PET-MAD-S 1.6 (machine-learned potential) predicts that SbAl4BAs6 in No. 156 has a c11 of 108.4 GPa, a c12 of 41.18 GPa, a c13 of 35.56 GPa, a c33 of 119.5 GPa and a c44 of -20.29 GPa.
DFT-PBEsol predicts that Fe4ZnGa3 in No. 166 (-1.6% uniaxial strain along [1-100]) has a magnetization M of 0.51 μB/atom.
DFT-HSE06 gives MgCd5Se3Te3 in No. 6 a computed bandgap energy of 1.32 eV.
DFT (LDA) gives MnPd2In in No. 225 a magnetization M of 1.02 μB/atom.
DFT-r2SCAN gives Ta6MoW4Cu in No. 44 a crystal density of 16.57 g/cm³, an average nearest-neighbor distance of 2.767 angstrom, a lattice parameter a of 4.525 angstrom, a lattice constant b of 6.422 angstrom, a cell length c of 13.66 angstrom and an average distance from the Cu site to its 8 nearest neighbors of 2.791 angstrom.
DFT-r2SCAN gives ScSbSe3 in Cc (remark: doubtful: it includes the strain energy of another functional's geometry) an enthalpy of formation of -0.95 eV atom⁻¹.
vdW-DF3-opt2 gives PtS2 in No. 14 an atomic volume of 19.3 Å³/atom. In experiments on PtS2 (P-3m1), the volume is 18.26 Å³/atom (diffraction).
DFT (LDA) predicts that Mn2Fe3Al4 in No. 164 (at 8 GPa) has a density of states N(E) averaged over approximately E_F ± 0.2 eV of 0.942 states/eV per atom, a spin polarization P close to the Fermi level of -18.02 % and a largest local spin magnetic moment μ_spin of 1.321 μ_B.